Volume: theory against experiment

### Nd4Cu(TeO3)5Cl3 (C2)
| source | value | notes |
|---|---|---|
| r2SCAN | 17.07 Å³/atom | calculated |
| lab | 16.89 Å³/atom | 293 K, diffraction |

### tetragonal zircon BiVO4
| source | value | notes |
|---|---|---|
| HSE06 | 14.27 Å³/atom | calculated |
| r2SCAN | 14.32 Å³/atom | calculated |
| optB88-vdW | 14.57 Å³/atom | calculated |
| LDA | 13.85 Å³/atom | calculated |
| PBE0 | 14.27 Å³/atom | calculated |
| lab | 14.63 Å³/atom | diffraction |

### C3H11N11O3 (P-1)
| source | value | notes |
|---|---|---|
| r2SCAN+rVV10 | 8.94 Å³/atom | calculated |
| lab | 9.64 Å³/atom | 296 K, diffraction |

### double perovskite Sr2NiMoO6 (I4/m)
| source | value | notes |
|---|---|---|
| r2SCAN+U | 12.2 Å³/atom | calculated |
| PET-OMat-S (machine-learned potential) | 12.56 Å³/atom | calculated |
| r2SCAN+U+rVV10 | 12.08 Å³/atom | calculated |
| PBE | 12.37 Å³/atom | calculated |
| PBE0 | 12.1 Å³/atom | calculated |
| lab | 12.16 Å³/atom | diffraction |